We ran DFT-PBEsol on cubic IrSn2 (Fm-3m) (remark: doubtful) and found that its mean Fermi velocity ⟨vF⟩ is 7.581 10⁵ m/s. We ran DFT-PBEsol on L11 PtCu (R-3m) and found that its mean Fermi velocity ⟨vF⟩ is 7.469 10⁵ m/s, its unscreened plasma energy averaged over polarisation directions is 7.062 eV, its in-plane Drude plasma frequency is 7.899 eV, its c-axis Drude plasma frequency is 4.985 eV, its ρ0λ averaged over transport directions is 8.046 10⁻¹⁶ Ω m² and its resistivity–mean free path product in the basal plane is 6.568 10⁻¹⁶ Ω m². When D022 VAl3 (I4/mmm) (+2% biaxial strain in the (001) plane) is calculated with DFT-PBE, the mean Fermi velocity ⟨vF⟩ is 2.104 10⁵ m/s. We ran DFT-PBE on B2 ZrRu ((001) biaxial strain, ε = -1.5%) (remark: doubtful) and found that its mean Fermi velocity ⟨vF⟩ is 6.048 10⁵ m/s. We ran DFT-PBEsol on trigonal In2Cu (P-3m1) (remark: doubtful) and found that its mean Fermi velocity ⟨vF⟩ is 10.73 10⁵ m/s. When hexagonal Ti (P6/mmm) (under 6 GPa) is calculated with LAK, the mean Fermi velocity ⟨vF⟩ is 2.123 10⁵ m/s. When AuCu3-type YIn3 (Pm-3m) ((001) biaxial strain, ε = -1.5%) is calculated with WC (remark: doubtful), the mean Fermi velocity ⟨vF⟩ is 7.084 10⁵ m/s. When B2 MgPd is calculated with DFT-PBE (remark: doubtful), the mean Fermi velocity ⟨vF⟩ is 6.241 10⁵ m/s. When L12 Ni3Si (uniaxial strain ∥ [111]: +1.6%) is calculated with DFT (r2SCAN), the mean Fermi velocity ⟨vF⟩ is 1.709 10⁵ m/s, the unscreened plasma energy averaged over polarisation directions is 1.950 eV, the in-plane Drude plasma frequency is 1.957 eV, the c-axis Drude plasma frequency is 1.936 eV, the ρ0λ averaged over transport directions is 23.00 10⁻¹⁶ Ω m² and the resistivity–mean free path product in the basal plane is 22.63 10⁻¹⁶ Ω m². When Ir3Si (Pm-3m) (on the lattice of Ni3Si) is calculated with DFT (r2SCAN) (remark: doubtful), the mean Fermi velocity ⟨vF⟩ is 4.070 10⁵ m/s. When trigonal AgCuAl2 (P3m1) is calculated with DFT-PBEsol, the mean Fermi velocity ⟨vF⟩ is 8.567 10⁵ m/s, the Voigt–Reuss–Hill shear modulus is 30.51 GPa, the VRH Young's modulus is 83.66 GPa, the C11 is 146.8 GPa, the C12 is 86.18 GPa and the C13 is 78.08 GPa. When trigonal V2C (P-3m1) is calculated with optB88-vdW (remark: doubtful), the mean Fermi velocity ⟨vF⟩ is 1.993 10⁵ m/s. We ran DFT (LDA) on tetragonal NaSn (P4/mmm) (in the NaBi lattice) and found that its mean Fermi velocity ⟨vF⟩ is 9.893 10⁵ m/s. When cubic Ag (Fm-3m) is calculated with DFT (r2SCAN), the mean Fermi velocity ⟨vF⟩ is 14.68 10⁵ m/s, the unscreened plasma energy averaged over polarisation directions is 9.331 eV and the ρ0λ averaged over transport directions is 8.523 10⁻¹⁶ Ω m². Experimentally, it has a plasma energy of 9.01 eV (Drude fit by eye to infrared optical constants). When cubic ZnPt (Pm-3m) is calculated with revPBE (remark: doubtful), the mean Fermi velocity ⟨vF⟩ is 6.333 10⁵ m/s. We ran BLYP on B2 IrAl (Pm-3m) and found that its mean Fermi velocity ⟨vF⟩ is 3.977 10⁵ m/s. When B2 CuPd (Pm-3m) is calculated with optB88-vdW, the mean Fermi velocity ⟨vF⟩ is 3.786 10⁵ m/s. We ran r2SCAN+SOC on hexagonal AuIn2Sn (P-6m2) (remark: doubtful) and found that its mean Fermi velocity ⟨vF⟩ is 9.812 10⁵ m/s. When YAg2Sn (Fm-3m) (on the lattice of YPd2Sn) is calculated with LAK (remark: doubtful), the mean Fermi velocity ⟨vF⟩ is 8.862 10⁵ m/s. When CrB-type CaSi (Cmcm) (at 2 GPa) is calculated with DFT-PBE (remark: doubtful), the mean Fermi velocity ⟨vF⟩ is 3.471 10⁵ m/s. We ran DFT-PBEsol on LaAlSi (P-6m2) (on the lattice of SrAlSi) and found that its mean Fermi velocity ⟨vF⟩ is 4.245 10⁵ m/s, its unscreened plasma energy averaged over polarisation directions is 2.685 eV, its in-plane Drude plasma frequency is 2.776 eV, its c-axis Drude plasma frequency is 2.492 eV, its ρ0λ averaged over transport directions is 37.17 10⁻¹⁶ Ω m² and its resistivity–mean free path product in the basal plane is 35.11 10⁻¹⁶ Ω m². In the lab, unstrained LaAlSi (I41md) shows a plasma energy of 1.49 eV (single crystal, 295 K, infrared reflectivity). When γ-CuTi-type TiAg is calculated with DFT-PBEsol (remark: doubtful), the mean Fermi velocity ⟨vF⟩ is 3.649 10⁵ m/s. When MgCuO2 (P-4m2) is calculated with DFT (LDA), the mean Fermi velocity ⟨vF⟩ is 1.570 10⁵ m/s and the maximum site-projected spin moment is 0.526 μB. We ran RPBE on trigonal AuAg2Sn (P3m1) (remark: doubtful) and found that its mean Fermi velocity ⟨vF⟩ is 11.34 10⁵ m/s. We ran DFT (LDA) on orthorhombic SrSi (Cmcm) (remark: doubtful) and found that its mean Fermi velocity ⟨vF⟩ is 3.554 10⁵ m/s. We ran DFT-PBEsol on WC-type VN (P-6m2) and found that its mean Fermi velocity ⟨vF⟩ is 2.551 10⁵ m/s, its unscreened plasma energy averaged over polarisation directions is 1.760 eV, its in-plane Drude plasma frequency is 1.806 eV, its c-axis Drude plasma frequency is 1.663 eV, its ρ0λ averaged over transport directions is 47.97 10⁻¹⁶ Ω m² and its resistivity–mean free path product in the basal plane is 44.78 10⁻¹⁶ Ω m². In the lab, VN (Fm-3m) shows a plasma energy of 8.04 eV (film, 295 K, Drude-Lorentz fit to published optical spectra) and a plasma energy of 6.4 eV (film, 300 nm, spectroscopic ellipsometry). When tetragonal CaCuS2 (P4/mmm) is calculated with DFT (r2SCAN), the mean Fermi velocity ⟨vF⟩ is 7.295 10⁵ m/s. We ran vdW-DF2 on LiGa (Fd-3m) and found that its mean Fermi velocity ⟨vF⟩ is 8.257 10⁵ m/s. We ran RPBE on hcp Cd (remark: doubtful) and found that its mean Fermi velocity ⟨vF⟩ is 12.22 10⁵ m/s. We ran BLYP on tetragonal ordered Ta0.5Nb0.5P (P4/mmm) (remark: doubtful) and found that its mean Fermi velocity ⟨vF⟩ is 6.236 10⁵ m/s. When cubic CaPb3 (Pm-3m) is calculated with DFT (LDA) (remark: doubtful), the mean Fermi velocity ⟨vF⟩ is 5.596 10⁵ m/s. We ran AM05 on hcp Re (+2.4% (0001) biaxial strain, out-of-plane dimension fixed) (remark: doubtful) and found that its mean Fermi velocity ⟨vF⟩ is 4.560 10⁵ m/s.